First-principles data

Crystal & Symmetry & Case & expt. & Theory & Remark & Result \\
\hline
Si$_{2}$CN$_{4}$ & No. 41 & [100] axis strained uniaxially by -2.4% & - & PET-MAD-S 1.6 (machine-learned potential) & - & V/N 12.9 Å³/atom \\
Hf$_{2}$Nb$_{2}$CN$_{3}$ & No. 164 & - & - & optB86b-vdW & - & density of electronic states g(E) within roughly 0.2 eV on either side of the Fermi level 0.327 states/eV per atom \\
Ca$_{2}$SSe & No. 123 & - & - & DFT-HSE06 & - & calculated lowest direct bandgap 3.212 eV \\
AgGaSe$_{2}$ & No. 115 & - & AgGaSe2 (chalcopyrite, I-42d): density 5.84 g/cm³ (X-ray) & DFT-r2SCAN & - & lattice parameter a 3.954 Å; length of lattice vector c 6.354 Å; crystal density 5.610 g/cm3; average nearest-neighbor distance ⟨d$_{NN}$⟩ 2.488 Å \\
AuCd-type NbPt & - & [001] axis strained uniaxially by +0.8% & - & DFT-PBEsol & - & density of electronic states g(E) within roughly 0.2 eV on either side of the Fermi level 0.845 states/eV per atom; average Fermi velocity 4.083 10⁵ m/s; E(ε) − E(0) 1.074 meV atom⁻¹; uniaxial stress (+ tensile, − compressive) 2.649 GPa \\
Li$_{2}$HfI$_{6}$ & No. 148 & - & - & r²SCAN+D3(BJ) & - & m$_{e}$* 1.57 m_e \\
CaY$_{2}$Au$_{3}$ & No. 123 & - & - & PET-MAD-S 1.6 (machine-learned potential) & without LO-TO splitting & ω$_{max}$(Γ) 183 cm^-1 \\
LaCuN & No. 129 & - & - & HISS & - & density of electronic states g(E) within roughly 0.2 eV on either side of the Fermi level 0.203 states/eV per atom \\
Mg$_{2}$Zn$_{4}$SeTe$_{5}$ & No. 156 & - & - & TPSS & doubtful: it includes the strain energy of another functional's geometry & formation energy -0.59 eV/atom \\
CdPbF6 & R-3 & - & - & DFT-HSE06 & - & calculated energy gap 4.28 eV \\
GaAlSb$_{2}$ & No. 12 & - & - & DFT-PBEsol & - & bulk modulus K 50 GPa \\
Si$_{2}$Br & No. 166 & - & - & r²SCAN+rVV10 & doubtful: two programs disagree under rev-vdW-DF2 & phonon thermal conductivity along the c-axis at room temperature 1.145 W/m·K \\
SrAsH & P21/m & - & - & QSGW & - & calculated lowest direct bandgap 2.114 eV \\
D022 WNi$_{3}$ & - & - & - & SevenNet-l3i5 (machine-learned potential) & - & bulk modulus K 255 GPa \\
NiRe$_{2}$O$_{8}$ & No. 164 & (0001)-plane biaxial strain: +1% & - & DFT-HSE06 & - & maximum local spin moment 1.769 μB \\
TaNb$_{2}$V$_{2}$N$_{5}$ & No. 156 & - & - & DFT-PBEsol & - & softest optical mode frequency at q = 0 (negative if unstable) 107.5 cm^-1 \\
NbPt$_{2}$ & No. 71 & - & - & r²SCAN+D3(BJ)+SOC & - & density of electronic states g(E) within roughly 0.2 eV on either side of the Fermi level 0.518 states/eV per atom; average Fermi velocity 6.228 10⁵ m/s \\
SbS$_{2}$ & No. 12 & (001)-plane biaxial strain: -0.5% & - & r²SCAN+D3(BJ) & - & V/N 23.0 Å³/atom \\
Pt$_{10}$SnGe & No. 2 & - & - & PET-OMAD-S (machine-learned potential) & - & polycrystalline shear wave velocity 1.457 km/s; Debye temperature from elastic wave velocities 197.8 K \\
Sc$_{2}$HfCu & No. 123 & - & - & BEEF-vdW & - & formation energy -0.11 eV/atom \\
InN & No. 216 & (001)-plane biaxial strain: -1.6% & InN (F-43m): highest zone-centre phonon 457 cm⁻¹ (film, Raman scattering) & PET-OMat-S+D3(BJ) (machine-learned potential) & without LO-TO splitting & ω$_{max}$(Γ) 468 cm^-1 \\
Hf5Al & Cmmm & - & - & PET-MAD-S 1.6 (machine-learned potential) & - & V/N 21.0 Å³/atom \\
Ca$_{4}$Sc$_{6}$O$_{13}$ & No. 217 & - & - & DFT-r2SCAN & - & V/N 17.9 Å³/atom \\
Sb4SSe3Te2 & R3m & - & - & HSE06+D3(BJ) & - & calculated energy gap 0.46 eV \\
Ag$_{2}$Zn$_{2}$TeO$_{6}$ & No. 12 & - & - & DFT-PBEsol & - & polycrystalline shear wave velocity 2.012 km/s; Debye temperature from elastic wave velocities 280.4 K \\
Ge$_{2}$P$_{2}$Te$_{5}$ & No. 164 & - & - & rVV10 & - & formation energy 0.07 eV/atom \\
Zn2SnS4 & I-4 & - & - & N12 & - & average electronic part of the relative permittivity 5.800; isotropically averaged refractive index n(λ → ∞) 2.408 \\
Mg2HfIn & P4/mmm & - & - & DFT-HSE06 & - & Debye temperature from elastic wave velocities 321.1 K \\
TiTaGaAl & No. 47 & - & - & DFT-PBEsol & - & softest optical mode frequency at q = 0 (negative if unstable) 151.1 cm^-1 \\
La$_{2}$CuBiS$_{5}$ & No. 46 & - & - & rev-vdW-DF2 & - & calculated energy gap 1.35 eV \\
zircon-type LuVO4 & I41/amd & at 6 GPa & - & HSE06+BSE & doubtful & binding energy of the lowest Q = 0 exciton 0.932 eV; BSE refractive index at 589 nm 2.217 \\
CuAsS & No. 164 & (10-10)-plane biaxial strain: -2.4% & - & HISS & - & calculated energy gap 0.00 eV \\